Pb3Zr2O7 in I4/mmm | r²SCAN+rVV10 | volume: 15.0 A^3/atom
barium hydride in Fm$\bar{3}$m | GGA-PBEsol | volume: 20.4 A^3/atom [lab value: BaH2 (Pnma): volume = 18.54 Å³/atom (diffraction)]
nickel chloride in Fm$\bar{3}$m, under 3 GPa | rev-vdW-DF2 | volume: 17.6 A^3/atom [lab value: NiCl2 (R-3m) at ambient pressure: volume = 20.31 Å³/atom (diffraction)]
cubic copper nitride | PET-MAD-S 1.6 (machine-learned potential) | volume: 13.4 A^3/atom [lab value: volume = 13.87 Å³/atom (diffraction)]
Ta$_{2}$SrBa$_{3}$O$_{9}$ in P$\bar{3}$m1 | AM05 | volume: 15.5 A^3/atom [lab value: Ta2SrBa3O9 (P63/mmc): volume = 16.34 Å³/atom (diffraction)]
Nb$_{4}$N$_{5}$ in I4/m | PET-OMAD-S (machine-learned potential) | volume: 11.1 A^3/atom [lab value: volume = 11.28 Å³/atom (diffraction)]
MoTa in R$\bar{3}$m, biaxially strained by +3% in the (0001) plane | GGA-PBEsol | volume: 16.9 A^3/atom
B1 cesium fluoride, biaxially strained by +2% in the (001) plane | PBEsol+D3 | volume: 26.6 A^3/atom [lab value: unstrained CsF (Fm-3m): volume = 27.11 Å³/atom (diffraction)]
ordered Ge$_{0.5}$Si$_{0.5}$C in P3m1 | GGA-PBE | volume: 11.3 A^3/atom
Bi$_{8}$Te$_{9}$ in R$\bar{3}$m, biaxially strained by +0.75% in the (0001) plane | PET-MAD-S 1.6+D3(BJ) (machine-learned potential) | volume: 35.0 A^3/atom [lab value: unstrained Bi8Te9 (R-3m): volume = 34.02 Å³/atom (diffraction)]
wurtzite AlN in P63mc, -0.75% biaxial strain in the (0001) plane | PBE+D4 | volume: 10.2 A^3/atom [lab value: unstrained AlN (P63mc): volume = 10.43 Å³/atom (diffraction)]
Co$_{2}$Ir$_{2}$Ru in I4/mmm | MACE-MPA-0 (machine-learned potential) | volume: 13.1 A^3/atom